{"compound": "tetragonal Cd₃SnSe₄", "space_group": "No. 121", "system": "-1% uniaxial strain along [100]", "method": "MACE-MPA-0 (machine-learned potential)", "remark": "without LO-TO splitting", "highest zone-center phonon [cm⁻¹]": 152}
{"compound": "orthorhombic BiMoN₃", "space_group": "No. 63", "system": "-2% biaxial strain in the (001) plane", "method": "r²SCAN", "calculated smallest direct gap [eV]": 1.228}
{"compound": "rhombohedral BeZnTe₂", "space_group": "No. 160", "system": "+4.5% biaxial strain in the (0001) plane", "method": "PET-OMAD-S (machine-learned potential)", "volume [Å³ per atom]": 26.7}
{"compound": "tetragonal CaMnSn", "space_group": "No. 129", "system": "on the lattice of CaRhSn", "method": "r²SCAN", "density of states within about 0.2 eV of the Fermi level [states/eV per atom]": 0.589, "spin polarisation near the Fermi level [%]": -41.00, "largest spin moment on one atom [μB]": 4.135}
{"compound": "tetragonal Sc₂ZrN₃", "space_group": "No. 139", "method": "HSE", "formation energy [eV per atom]": -2.05}
{"compound": "monoclinic Rb₂NaRhI₄Br₂", "space_group": "No. 12", "system": "at 2 GPa", "method": "PET-OMat-S (machine-learned potential)", "volume [Å³ per atom]": 33.9}
{"compound": "hexagonal LiMg", "space_group": "No. 187", "method": "GGA-PBEsol", "remark": "doubtful", "phonon-limited resistivity at 300 K [μΩ cm]": 9.9}
{"compound": "trigonal Y₂S₂Te", "space_group": "No. 164", "method": "r²SCAN", "hole mass (harmonic mean over directions) [m_e]": 0.410}
{"compound": "tetragonal Ga₅P₂Sb₃", "space_group": "No. 119", "method": "PET-OMat-S+D3(BJ) (machine-learned potential)", "volume [Å³ per atom]": 25.1}
{"compound": "rhombohedral MgHgZn₂S₄", "space_group": "No. 160", "system": "+2.4% biaxial strain in the (0001) plane, other dimensions held", "method": "r²SCAN", "lowest optical phonon at the zone centre (negative if imaginary) [cm⁻¹]": 31.93}
{"compound": "AgTlSe2", "space_group": "R-3m", "system": "+2.4% biaxial strain in the (11-20) plane", "measured": "unstrained AgTlSe2 (P-31m): volume = 28.01 Å³/atom (diffraction)", "method": "r²SCAN", "volume [Å³ per atom]": 23.9}
{"compound": "CaLaPtCu", "space_group": "Amm2", "method": "r²SCAN", "remark": "without LO-TO splitting", "highest zone-center phonon [cm⁻¹]": 181}
{"compound": "hexagonal SrIrZn", "space_group": "No. 187", "method": "mBEEF", "density of states within about 0.2 eV of the Fermi level [states/eV per atom]": 0.341, "mean Fermi velocity [10⁵ m/s]": 6.837}
{"compound": "rhombohedral perovskite BiAlO₃", "system": "+1.6% biaxial strain in the (11-20) plane", "method": "MACE-MPA-0+D3(BJ) (machine-learned potential)", "volume [Å³ per atom]": 11.5}
{"compound": "GaN", "system": "+4.5% shear strain between [0001] and [1-100]", "measured": "unstrained GaN (P63mc): band gap = 3.39 eV (bulk)", "method": "M06-SX", "calculated smallest direct gap [eV]": 3.459}
{"compound": "tetragonal Fr₂NbSeI₄Cl", "space_group": "No. 107", "method": "HSE", "calculated band gap [eV]": 1.71}
{"compound": "rhombohedral BaIn₂P₂", "space_group": "No. 166", "method": "PET-OMAD-S (machine-learned potential)", "elastic constant C44 [GPa]": 29.39, "Poisson's ratio (Hill average)": 0.253, "longitudinal speed of sound in a polycrystal [km/s]": 4.142, "transverse speed of sound in a polycrystal [km/s]": 2.381, "elastic Debye temperature [K]": 261.3}
{"compound": "tetragonal CuZn₂GaTe₄", "space_group": "No. 121", "system": "-0.8% biaxial strain in the (100) plane", "method": "r²SCAN", "energy relative to the unstrained cell [meV/atom]": 0.805, "mean in-plane stress, positive in tension [GPa]": -0.587}
{"compound": "trigonal ZrMo₂SiC₄", "space_group": "No. 156", "system": "-1% biaxial strain in the (10-10) plane", "method": "PET-OMat-S (machine-learned potential)", "lowest optical phonon at the zone centre (negative if imaginary) [cm⁻¹]": 89.55}
{"compound": "rhombohedral CaMgAsCl", "space_group": "No. 166", "system": "at 1.5 GPa", "method": "DFT-LDA", "remark": "doubtful: it relaxed to a cell whose proportions differ from the given one's by over 8%", "volume [Å³ per atom]": 22.0}
{"compound": "monoclinic Ag₂SnPbBr₆", "space_group": "No. 8", "system": "+1% biaxial strain in the (001) plane", "method": "DFT-LDA", "energy relative to the unstrained cell [meV/atom]": 0.551, "mean in-plane stress, positive in tension [GPa]": 0.269}
{"compound": "trigonal Cd₅ZnTe₆", "space_group": "No. 156", "method": "BEEF-vdW", "volume [Å³ per atom]": 36.1}
{"compound": "tetragonal Pb₃Sn₂SeTe₄", "space_group": "No. 107", "method": "PET-OMat-S (machine-learned potential)", "remark": "without LO-TO splitting", "highest zone-center phonon [cm⁻¹]": 129}
{"compound": "monoclinic Al₂In₂N₂PAs", "space_group": "No. 8", "method": "DFT-LDA", "density of states within about 0.4 eV of the Fermi level [states/eV per atom]": 0.134}
{"compound": "VNi2Ga", "space_group": "P4/mmm", "method": "HSE", "remark": "doubtful: it includes the strain energy of another functional's geometry", "formation energy [eV per atom]": -0.23}
{"compound": "tetragonal Hf₂Sn", "space_group": "No. 140", "method": "HSE12s", "calculated band gap [eV]": 0.00}
{"compound": "NaMgPO4", "space_group": "I-4", "system": "at 20 GPa", "measured": "NaMgPO4 (P212121) at ambient pressure: volume = 10.93 Å³/atom (diffraction)", "method": "HSE", "volume [Å³ per atom]": 11.1}
{"compound": "trigonal Fe₃PtNi₂", "space_group": "No. 156", "method": "GGA-PBEsol", "volume [Å³ per atom]": 11.9}
{"compound": "Ag", "system": "+2% uniaxial strain along [110]", "measured": "unstrained Ag (Fm-3m): electron–phonon coupling constant = 0.13 (recommended thermodynamic lambda)", "method": "GGA-PBEsol", "electron-phonon coupling constant λ": 0.127, "electrons' mean free path at 300 K [nm]": 51.75}
{"compound": "LiCo2GaO4", "space_group": "I-42m", "method": "HISS", "remark": "not the ground state", "electron effective mass [electron masses]": 0.38}
{"compound": "orthorhombic AlBP₂", "space_group": "No. 31", "system": "+0.75% uniaxial strain along [100]", "method": "GGA-PBEsol", "energy relative to the unstrained cell [meV/atom]": 0.525, "uniaxial stress, positive in tension [GPa]": 1.484}
{"compound": "tetragonal Ga₂AlBSb₄", "space_group": "No. 111", "method": "r²SCAN", "remark": "doubtful: the gap is so narrow that the bands may be inverted", "hole mass (harmonic mean over directions) [m_e]": 0.107}